First-principles data

Calculations on Sc2GaAlO6 [#8] (under uniaxial strain of -3% in the [010] direction) with MACE-MPA-0 (machine-learned potential) yield a mean atomic volume of 11.1 Å³/atom.

With GLLB-SC, we obtain for Si2GeO6 [#21] (pressurized to 20 GPa) a hole conductivity effective mass (directional harmonic mean) of 1.551 m_e.

With GLLB-SC, we obtain for Ti5SiN8 [#82] (under uniaxial strain of +2% in the [100] direction) a theoretical band gap of 2.37 eV.

With DFT (LDA), we obtain for Ba2AgAuSb2 [P-6m2] a mean atomic volume of 29.3 Å³/atom.

Calculations on SnSiO4 [Cc] (+1.2% uniaxial strain along [010]) with MACE-MPA-0+D3(BJ) (machine-learned potential) yield an elastic strain energy of 0.273 meV atom⁻¹ and a σ_uniaxial (tensile > 0) of 0.437 GPa.

Calculations on EuNi2Ge2 [#139] (under uniaxial strain of -0.5% in the [110] direction) with DFT-PBE yield a mean atomic volume of 17.2 Å³/atom.

With MACE-MPA-0 (machine-learned potential), we obtain for Bi2FeGaO6 [#146] a bulk modulus B of 98 GPa.

Calculations on S [P3221] with DFT-HSE06 yield a theoretical minimum vertical band gap of 3.272 eV.

Calculations on LiAgF4 [#14] (under uniaxial strain of +3% in the [100] direction) with PET-MAD-S 1.6+D3(BJ) (machine-learned potential) yield a mean atomic volume of 12.8 Å³/atom.

Calculations on GeSSe [#11] with r²SCAN+D3(BJ) yield a density ρ of 4.770 g/cm3, an avg. NN distance rNN of 2.440 Å, a cell parameter a of 6.027 Å, a unit-cell parameter b of 3.506 Å, a c-axis length of 6.052 Å and an angle between the a and c axes of the conventional cell of 90.67 deg. Experiment gives GeSSe (β) a density of 3.6 g/cm³ (after shock compression).

With GLLB-SC, we obtain for a sheet of As2S3 a hole conductivity effective mass (directional harmonic mean) of 0.640 m_e.

Calculations on praseodymium oxyselenide (Pr2O2Se) [#164] with DFT-PBEsol yield a net magnetic moment μ of 0.80 μB per atom.

With DFT-PBEsol, we obtain for Ni2CuInSb [#156] a DOS near EF (about ±0.2 eV) of 0.357 states/eV per atom.

Calculations on Ta5Hf3C8 [#166] (keeping the Ta5Nb3C8 lattice) with DFT-PBEsol yield a theoretical band gap of 0.00 eV.

Calculations on TaWMo2P4 [P3m1] with PW91 yield a DOS near EF (about ±0.2 eV) of 0.813 states/eV per atom.

With PET-MAD-S 1.6 (machine-learned potential), we obtain for YScGaN3 [P3m1] (-1% uniaxial strain along [11-20]) an elastic strain energy of 0.612 meV atom⁻¹ and a σ_uniaxial (tensile > 0) of -1.820 GPa.

Calculations on ZrTaB2 [#123] (keeping the ZrTaC2 lattice) with r²SCAN+rVV10 yield a theoretical band gap of 0.00 eV.

With SevenNet-0 (machine-learned potential), we obtain for CuZn2O3 [#156] a mean atomic volume of 12.1 Å³/atom.

With DFT-PBE, we obtain for BeZnO2 [#156] a cell parameter a of 2.967 Å, a c-axis length of 5.010 Å, a density ρ of 4.626 g/cm3 and an avg. NN distance rNN of 1.732 Å.

With DFT-r2SCAN, we obtain for Co4HfZrNi4 [Cmmm] a DOS near EF (about ±0.2 eV) of 0.952 states/eV per atom, a degree of spin polarisation around EF of -51.38 % and a largest local magnetic moment (spin contribution) of 1.836 μ_B.

Calculations on Y3Ru [#62] ((001)-plane biaxial strain: -1%) with DFT-PBEsol yield a cell parameter a of 7.156 Å, a unit-cell parameter b of 8.979 Å, a c-axis length of 6.311 Å, a density ρ of 6.024 g/cm3, an avg. NN distance rNN of 2.740 Å and a smallest first-neighbour distance of yttrium of 2.679 Å. When Y3Ru (Pnma) is measured, a = 7.325, b = 9.256, c = 6.337 Å (single crystal, single-crystal X-ray diffraction, on the paper's own axes).

With GW (G0W0 from PBE), we obtain for cubic barium titanium oxide [#221] (+1.6% (001) biaxial strain, out-of-plane dimension fixed) a theoretical band gap of 2.88 eV. In the lab, unstrained BaTiO3 (Pm-3m) shows a band gap of 3.41 eV (thermal gap from high-temperature equilibrium conductivity (above 600 C), conductivity minimum vs PO2).

With DFT (LDA), we obtain for magnesium germanium nitride (MgGeN2) [#156] (pressurized to 8 GPa) a theoretical band gap of 0.42 eV. Experimentally, MgGeN2 (Pna21) has a band gap of 4.28 eV (film, optical transmittance).

Calculations on In2Ga2AsSb3 [#44] (pressurized to 0.5 GPa) with DFT-PBEsol yield a DOS near EF (about ±0.2 eV) of 0.474 states/eV per atom.

Calculations on PtZnSi2 [P-3m1] with SevenNet-0 (machine-learned potential) (remark: without LO-TO splitting) yield a highest-frequency Γ mode without LO–TO splitting of 269 1/cm.

Calculations on SrAg2Hg [#63] (under uniaxial strain of +1.2% in the [001] direction) with CHGNet 0.3.0 (machine-learned potential) yield a mean atomic volume of 25.2 Å³/atom.

Calculations on Al4HfZrC5 [R3m] (-1% biaxial strain in the (11-20) plane) with DFT-PBE yield a cell parameter a of 3.322 Å, a c-axis length of 40.66 Å, a density ρ of 5.570 g/cm3, an avg. NN distance rNN of 2.076 Å, a smallest first-neighbour distance of carbon of 1.933 Å and a distance from carbon to the furthest atom in its first coordination sphere of 2.380 Å.

With DFT-PBEsol, we obtain for zirconium orthogermanate (ZrGeO4) [#119] (pressurized to 8 GPa) a mean atomic volume of 12.0 Å³/atom. In the lab, ZrGeO4 (I41/a) at ambient pressure shows a volume of 10.41 Å³/atom (diffraction).

Calculations on K2NaGaP2 [#72] (under uniaxial strain of -3% in the [010] direction) with DFT-PBE yield a me* of 0.17 m_e.

Calculations on gallium(III) nitride (GaN) [#187] with DFT (LDA) (remark: without LO-TO splitting) yield a highest-frequency Γ mode without LO–TO splitting of 743 1/cm. In experiments on GaN (F-43m), the highest zone-centre phonon is 552 cm⁻¹.

Calculations on alpha-LiGaO2 [R-3m] with PBEsol+D3(BJ) yield a me* of 0.40 m_e.

Calculations on Ca2CuO2Cl2 [I4/mmm] (-2.4% biaxial strain in the (001) plane) with DFT-PBEsol yield an εzz (z normal to the (001) plane) of 4.133 %.